First-principles data

Formula  Space group  experimental value  Functional  Remark  Hole mass (harmonic mean over directions) [m_e]
HgCaC$_4$N$_4$S$_4$  I$\bar{4}$  -  DFT (r2SCAN)  doubtful  3.333
KRbMg$_3$GeP$_4$  P2  -  EV93  doubtful  0.958
In$_4$Ga$_2$P$_3$As$_3$  P3m1  -  DFT (r2SCAN)  -  0.110
CuNO3  R-3c  -  DFT (r2SCAN)  -  2.109
K$_3$NaAg$_2$Te$_3$  Amm2  -  DFT (r2SCAN)  -  0.283
cadmium thiogallate  P$\bar{4}$2m  CdGa2S4 (I-4): hole mass = 0.59 m_e (single crystal, 10 K, analysis of measured exciton spectra)  DFT (r2SCAN)  doubtful  0.935
NaAgPtF$_6$  P312  -  DFT (r2SCAN)  doubtful  7.769
NaAg$_2$InCl$_6$  R3  -  optB88-vdW  doubtful  2.603